DFT results

According to MACE-MPA-0 (machine-learned potential), PbCaFeNbO6 (space group F-43m, No. 216) (remark: without LO-TO splitting) has a highest Γ-point phonon frequency of 707 cm-1.
At the LDA level, w-BN (space group P6_3mc, No. 186) (uniaxial strain ∥ [0001]: -3%) (remark: without LO-TO splitting) shows a highest Γ-point phonon frequency of 1164 cm-1. Measurements on unstrained BN (hexagonal, AA' stacking, P63/mmc) find a highest zone-centre phonon of 1367 cm⁻¹ (infrared spectroscopy).
At the r²SCAN level, ZrN (space group P63/mmc) (-3% uniaxial strain along [1-100], other dimensions held) (remark: without LO-TO splitting) shows a highest Γ-point phonon frequency of 639 cm-1.
According to r²SCAN, hexagonal-diamond Ge (space group P63/mmc) (+1.5% biaxial strain in the (0001) plane) (remark: doubtful; without LO-TO splitting) has a highest Γ-point phonon frequency of 295 cm-1. In the lab, unstrained Ge (4-layer polytype, P63/mmc) shows a highest zone-centre phonon of 299 cm⁻¹ (powder, Raman).
According to GGA-PBEsol, GaAlNP (space group P3m1, No. 156) (-1% (0001) biaxial strain) (remark: without LO-TO splitting) has a highest Γ-point phonon frequency of 545 cm-1.
According to LAK, β-tin Si (space group I41/amd) (remark: without LO-TO splitting) has a highest Γ-point phonon frequency of 341 cm-1. Experiment gives Si (diamond cubic, Fd-3m) a highest zone-centre phonon of 520.4 cm⁻¹ (Raman spectroscopy).
At the PET-OMat-S (machine-learned potential) level, SnGeSeTe (space group P4/mmm) (remark: without LO-TO splitting) shows a highest Γ-point phonon frequency of 98 cm-1.
According to MACE-MPA-0 (machine-learned potential), AuO2 (space group Fd-3m, No. 227) (remark: without LO-TO splitting) has a highest Γ-point phonon frequency of 489 cm-1.
According to GGA-PBE, rhombohedral GaLaO3 (space group R-3c, No. 167) (remark: without LO-TO splitting) has a highest Γ-point phonon frequency of 663 cm-1.
At the r²SCAN level, GaAs (space group F-43m, No. 216) (using the GaP cell parameters) (remark: without LO-TO splitting) shows a highest Γ-point phonon frequency of 306 cm-1. When unstrained GaAs (F-43m) is measured, the highest zone-centre phonon is 269.1 cm⁻¹ (polycrystal, 295 K, micro-Raman).
At the SevenNet-0 (machine-learned potential) level, CaSbBr (space group Fmmm, No. 69) (remark: without LO-TO splitting) shows a highest Γ-point phonon frequency of 169 cm-1.
According to SevenNet-0 (machine-learned potential), a 2D form of C (remark: without LO-TO splitting) has a highest Γ-point phonon frequency of 1383 cm-1.
According to MACE-MPA-0 (machine-learned potential), ScCu3In2O6 (space group C2/m, No. 12) (remark: without LO-TO splitting) has a highest Γ-point phonon frequency of 630 cm-1.
According to PET-OMAD-S+D3(BJ) (machine-learned potential), Hg2ZnTe3 (space group Imm2, No. 44) (-0.75% (010) biaxial strain) (remark: without LO-TO splitting) has a highest Γ-point phonon frequency of 192 cm-1.
According to bond-order (force field), CdZnTe2 (space group R3m, No. 160) (remark: without LO-TO splitting) has a highest Γ-point phonon frequency of 226 cm-1.
According to MACE-MPA-0+D3(BJ) (machine-learned potential), GaAlBN3 (space group Cm) (remark: without LO-TO splitting) has a highest Γ-point phonon frequency of 1079 cm-1.